Calculated properties

compound  symmetry  functional  result  lab value
KInS2  C2/c  revPBE+D3  a-axis length 10.959 Å; length of lattice vector b 10.961 Å; lattice constant c 14.929 Å; β angle 98.29 degrees  -
zircon-type YbPO4  -  BLYP  a-axis length 6.991 Å; lattice constant c 6.108 Å  a = 6.816, c = 5.966 Å (tetragonal)
L12 CrPt3  Pm-3m  r2SCANh  a-axis length 3.896 Å  a = 3.873 Å (diffraction)
LaTi2Al20  Fd-3m, #227  DFT-LDA  a-axis length 14.521 Å  a = 14.771 Å (298 K, diffraction)